First-principles data

* Fe₂Co₄InSi (R3̄m, #166): DFT (PBEsol) volume 11.7 Å³ per atom
* stannite-type CuZn₂GaS₄: DFT-LDA volume 18.3 Å³ per atom [experimental value: volume = 19.03 Å³/atom (299 K, diffraction)]
* AgCuAl (I4mm), at 16 GPa: MACE-MPA-0 (machine-learned potential) volume 13.1 Å³ per atom
* CaIn₂Si₂ (P4mm, #99), uniaxial strain ∥ [001]: +1.5%: PET-OMat-S (machine-learned potential) volume 28.7 Å³ per atom
* wurtzite AlP (P63mc): DFT (PBEsol) volume 20.5 Å³ per atom
* OsAgS₃ (R3c, #161), ε_biax = +2% in the (0001) plane: DFT (PBE) volume 18.3 Å³ per atom
* InBAsSb (R3m, #160): vdW-DF-C09 volume 21.4 Å³ per atom
* ordered HfSi₀.₇₅Ge₀.₂₅ (P2/m, #10): PET-OMat-S (machine-learned potential) volume 18.1 Å³ per atom
* ordered IrPdGe₀.₅Si₁.₅ (Pm, #6): DFT (PBE) volume 15.3 Å³ per atom
* Al3P2As (P3m1): PET-OMAD-S+D3(BJ) (machine-learned potential) volume 20.7 Å³ per atom
* Ga₂Al₄SbAs₅ (P3m1, #156): DFT (PBE) volume 25.2 Å³ per atom
* Sc₂AlN₃ (Immm, #71), ε_biax = -0.5% in the (001) plane: r2SCAN meta-GGA volume 10.3 Å³ per atom
* In₂AuSb₃ (P3̄m1, #164): PET-MAD-S 1.6 (machine-learned potential) volume 26.7 Å³ per atom
* ordered ZnSn₀.₅Ge₀.₅O₃ (R3, #146), at a pressure of 12 GPa: PET-MAD-S 1.6 (machine-learned potential) volume 10.0 Å³ per atom
* ordered Ta₀.₅Nb₀.₅SbO₅ (Pm, #6): DFT (PBEsol) volume 13.8 Å³ per atom
* ordered SrHf₀.₅Zr₀.₅O₃ (I4/m, #87), ε_biax = -1% in the (001) plane: CHGNet 0.3.0 (machine-learned potential) volume 13.9 Å³ per atom